Calculated properties

According to DD-RSH-CAM, Mg$_4$InGaP$_2$N$_8$ in Pm has a calculated E$_g$ (direct) of 4.467 eV. According to r2SCAN+rVV10, HfTi3Ga4Sb4 in I4mm has an average volume per atom of 19.5 Å³/atom. According to optB88-vdW, Fr2NaGaCl3F3 in Fmm2 has an effective mass of electrons of 0.48 m_0. According to PET-OMat-S (machine-learned potential), Hf$_2$Ta$_2$CN$_3$ in P4mm has an elastic stiffness c44 of 90.64 GPa, a polycrystalline Poisson's ratio ν (Hill average) of 0.291, a polycrystalline longitudinal sound velocity of 5.638 km/s, an isotropic aggregate V$_S$ of 3.060 km/s and a Debye temperature Θ$_D$ from the average sound velocity of 452.2 K. At the PET-OMAD-S (machine-learned potential) level, SrPd$_2$As$_2$ in I4/mmm shows an elastic stiffness c44 of 37.59 GPa, a polycrystalline Poisson's ratio ν (Hill average) of 0.330, a polycrystalline longitudinal sound velocity of 4.090 km/s, an isotropic aggregate V$_S$ of 2.060 km/s and a Debye temperature Θ$_D$ from the average sound velocity of 255.6 K. As measured, it has a Debye temperature of 298 K (ThCr2Si2-type, collapsed tetragonal, single crystal, calorimetric, low-temperature heat capacity). At the HSE06 level, Lu2RuP in Amm2 (on the lattice of La2RuP) shows an electronic density of states near the Fermi level (within about 0.2 eV) of 0.509 states/eV per atom and a ⟨v$_F$⟩ of 3.808 10⁵ m/s. At the PBEsol level, Ru$_2$AgCu$_5$ in P4/mmm (remark: without LO-TO splitting) shows an ω$_{max}$(Γ) of 249 cm-1. According to PBEsol, CrB-type yttrium monosilicide in Cmcm has an electronic density of states near the Fermi level (within about 0.2 eV) of 0.532 states/eV per atom and a ⟨v$_F$⟩ of 4.329 10⁵ m/s. At the r2SCAN level, CSi5 in P2/m shows a K$_0$ of 111 GPa. At the SevenNet-l3i5 (machine-learned potential) level, Ba2AgCuTe2F2 in P-4m2 (at 2 GPa) shows an average volume per atom of 23.6 Å³/atom. According to BEEF-vdW, Ti2GaS in R3m has an electronic density of states near the Fermi level (within about 0.2 eV) of 0.797 states/eV per atom and a ⟨v$_F$⟩ of 2.482 10⁵ m/s. According to r2SCAN-L, CaAl$_2$Cu$_4$ in I4/mmm has a calculated bandgap of 0.00 eV. According to PBEsol, Sc$_2$TiB$_6$ in P6/mmm (remark: without LO-TO splitting) has an ω$_{max}$(Γ) of 863 cm-1. According to HSE06, CsBi2F7 in Cmmm (-0.75% uniaxial strain along [001]) has a calculated bandgap of 4.92 eV. At the LDA level, LaSc$_5$O$_9$ in Cm (-0.8% uniaxial strain parallel to [010]) shows a calculated bandgap of 3.01 eV. According to LDA, Mg$_4$Se$_3$Te in Cm (-1% uniaxial strain parallel to [010]) has an elastic strain energy of 0.348 meV per atom and a uniaxial stress σ (positive in tension) of -0.404 GPa. According to HSE06, SrPb$_2$Bi in P4/mmm (+1.6% (110) biaxial strain) (remark: without LO-TO splitting) has an ω$_{max}$(Γ) of 128 cm-1. According to MACE-MPA-0 (machine-learned potential), MgAg2PbSe4 in I-42m has a lowest zone-center optical phonon frequency (negative if imaginary) of 32.56 cm-1. According to r2SCAN, WRh in Pmma (-1.2% (010) biaxial strain) has a lowest zone-center optical phonon frequency (negative if imaginary) of 79.86 cm-1. According to HSE06, V$_2$MoZn in Immm has an electronic density of states near the Fermi level (within about 0.4 eV) of 0.531 states/eV per atom and a largest normal-mode wavenumber at the simulation cell's Brillouin-zone center of 292.9 cm-1. According to HSE06, HfTa$_2$WO$_{10}$ in P4mm has a formation energy from the elements of -2.73 eV atom⁻¹. At the r2SCAN level, GaAlInB$_2$N$_5$ in Cm (-2.4% (001) biaxial strain) shows a calculated bandgap of 2.32 eV. At the r2SCAN level, Rb$_2$Li$_2$GeO$_4$ in C2/m shows an effective mass of electrons of 0.42 m_0. At the r2SCAN level, Ti$_2$LiAl$_3$ in Cmmm (using the Ti$_2$ZnAl$_3$ cell parameters) shows an electron-phonon mass enhancement parameter λ of 0.193 and a mean free path of electrons at room temperature of 10.01 nm.